formula, symmetry, case, functional, remark, result, observed
A15 Ta₃Si, #223, -, PET-OMat-S (machine-learned potential), -, longitudinal wave velocity of the polycrystalline aggregate 4.635 km s⁻¹; isotropic aggregate VS 2.389 km s⁻¹; Debye temperature from elastic constants 310.5 K, -
TaMo₃Se₇Te, #156, "neutral Mo-site vacancy (VMo) (site 3 of 3), 36-atom supercell", r²SCAN, -, DOS near EF (about ±0.4 eV) 0.446 states/eV per atom, -
CuAl₂AsSe₂, #119, "(100) facet, 9.9 Å thick", PBEsol+D3(BJ), doubtful: it includes the strain energy of another functional's geometry, surface formation energy 0.95 J/m^2, -
Co₂Ag₂Cu, #160, "(112̄0) facet, 4.0 Å thick", r²SCAN, -, average distance from each atom to its closest neighbor 2.476 Å; z_max − z_min of the slab's atomic positions 2.951 Å; minimum atomic pair distance r_min 2.109 Å, -
U2N3, P-3m1, -, DFT-LDA, -, magnetic moment 0.56 μ_B/atom, -
Hg2Zn3Se3Te2, R3m, "(11-20) surface, 8.5 Å film", AM05, -, theoretical smallest valence-to-conduction band gap at the same k-point 1.396 eV, -
MgZnGa, #187, -, HSE, -, DOS near EF (about ±0.2 eV) 0.285 states/eV per atom; mean magnitude of the group velocity on the Fermi surface 12.08 10⁵ m/s, -
MgZr₂Sn, #139, "(100) facet, 6.5 Å thick", MS1, -, DOS near EF (about ±0.2 eV) 0.867 states/eV per atom, -
ErNiC₂, #38, -, GGA-PBEsol, -, a-axis length 3.510 Å; unit-cell edge length b 4.478 Å; cell parameter along the c axis 5.943 Å, "a = 3.516, b = 4.492, c = 6.014 Å (polycrystal, 295 K, powder XRD, on the paper's own axes)"
TiTa₂NbC₄, #119, "(100) facet, 4.4 Å thick", r²SCAN, -, average distance from each atom to its closest neighbor 2.132 Å; z_max − z_min of the slab's atomic positions 2.344 Å; minimum atomic pair distance r_min 2.084 Å, -
WMoS₃Se, #8, "sheet, thickness 1 layer", GW (G₀W₀@r²SCAN), -, theoretical smallest valence-to-conduction band gap at the same k-point 2.570 eV, -
CaSn2Se3, C2/m, -, GGA-PBEsol, -, a-axis length 7.255 Å; unit-cell edge length b 12.67 Å; cell parameter along the c axis 4.203 Å, -
Mg₂IrInO₆, #146, "Ni-on-Ir substitution (NiIr), on 1 of 4 sublattice sites", r²SCAN+rVV10, not the ground state, ΔE_sub 0.19 eV, -
Zn₆SiGe₂O₁₂, #1, -, r²SCAN, -, hole effective mass mh* harmonically averaged over directions 3.330 m_0; highest phonon frequency at q = 0 for the cell used in the calculation 930.5 cm-1; alloy formation enthalpy from the R3̄ parent compounds Zn₂SiO₄ and Zn₂GeO₄ 2.970 meV/atom, -
TaAsO5, P4/n, "(100) surface, 6.6 Å film", HSE, -, theoretical Eg 4.39 eV, -
Nb₂WMo₄, #42, -, TM, -, DOS near EF (about ±0.4 eV) 0.580 states/eV per atom, -
CaZnGa₃, #107, "(100) facet, 8.3 Å thick", GGA-PBEsol, -, DOS near EF (about ±0.2 eV) 0.467 states/eV per atom, -
SrLaAgSTe2, Cmcm, "(010) surface, 21.6 Å film", BEEF-vdW, -, theoretical smallest valence-to-conduction band gap at the same k-point 0.996 eV, -
In₂PAs, #29, "(100) facet, 3.6 Å thick", r²SCAN, -, electron affinity (EA) 3.58 eV, -
Sr₆Rh₂Ag, #162, "(101̄1) facet, 9.5 Å thick", r²SCAN+SOC, -, DOS near EF (about ±0.2 eV) 0.602 states/eV per atom, -
Ca2Ni2OF11, P1, far pair, r²SCAN+rVV10, -, theoretical largest Eg near the Fermi energy 1.261 eV; theoretical HOMO-LUMO energy gap ΔEHL 1.261 eV, -
Co₈Ga₇Ni, #65, intermediate pair configuration, r²SCAN+rVV10, -, DOS near EF (about ±0.4 eV) 0.666 states/eV per atom, -
HfTa₂WC₄, #8, -, r²SCAN, -, DOS near EF (about ±0.4 eV) 0.305 states/eV per atom; G_Hill 215.9 GPa; Young's modulus (Voigt–Reuss–Hill average) 529.6 GPa; Poisson's ratio (Voigt–Reuss–Hill average) 0.227; longitudinal wave velocity of the polycrystalline aggregate 6.529 km s⁻¹; isotropic aggregate VS 3.882 km s⁻¹, -
germanium monosulfide, #156, "sheet, thickness 1 layer", r²SCAN+rVV10, doubtful, electron affinity (EA) 3.92 eV, GeS (Pnma): electron affinity = 4.11 eV (photoemission ionisation energy minus band gap)